At the r²SCANh level, M-type hexaferrite BaFe₁₂O₁₉ shows a Fe spin moment of 3.95 μ_B and an O spin moment of 0.41 μ_B. As measured, it has an ordered moment of 4.27 μB (single crystal, for Fe, 4 K, single-crystal neutron diffraction).
According to OFR2, Fe₂MnGa in No. 225 has a Fe spin moment of 0.26 μ_B and a Mn spin moment of 2.19 μ_B.
According to r²SCAN0, szomolnokite (FeSO4·H2O) in C2/c has a Fe spin moment of 3.50 μ_B.
According to DFT-r2SCAN, berthierite (FeSb₂S₄) has a Fe spin moment of 3.38 μ_B.
At the r²SCANh level, chalcopyrite AgFeSe₂ shows a Fe spin moment of 3.64 μ_B.
According to optB86b-vdW, awaruite (FeNi₃) has a Fe spin moment of 2.88 μ_B and a Ni spin moment of 0.67 μ_B. In experiments on it, the ordered moment is 2.75 μB (for Fe, neutron diffraction) and the ordered moment is 0.65 μB (for Ni, neutron diffraction).
At the vdW-DF2 level, gupeiite (triiron silicide) shows a Fe spin moment of 2.52 μ_B. In the lab, it shows an ordered moment of 1.2 μB (for Fe).
At the PBE+D3 level, CuFeSe2 in P-42m (remark: D3 may have made this false) shows a Fe spin moment of 2.62 μ_B.